Computed values

## Pd8In2Se (P4/mmm)
LDA results
heat of formation: -0.43 eV per atom

## Mo1 Nb1 S4 (No. 6)
LDA results
remark: doubtful: it includes the strain energy of another functional's geometry
heat of formation: -1.16 eV per atom

## C2 Ta1 V1 (No. 123)
r²SCAN results
remark: doubtful: it includes the strain energy of another functional's geometry
heat of formation: -0.60 eV per atom

## post-perovskite sodium magnesium trifluoride, started as Cmc21
PET-MAD-S 1.6 (machine-learned potential) results
heat of formation: -3.51 eV per atom
observed: NaMgF3 (Pnma): formation enthalpy = -1716 kJ/mol (298 K)

## Ba1 O9 Sr2 Ti3 (No. 65)
GGA-PBE results
heat of formation: -3.13 eV per atom

## RbO4I (I41/a)
GGA-PBEsol results
remark: doubtful: it includes the strain energy of another functional's geometry
heat of formation: -0.79 eV per atom

## As4 Ga1 In4 N1 (No. 119)
GGA-PBEsol results
heat of formation: -0.08 eV per atom

## AuCo4Al5 (Cm)
PET-OMat-S (machine-learned potential) results
heat of formation: -0.34 eV per atom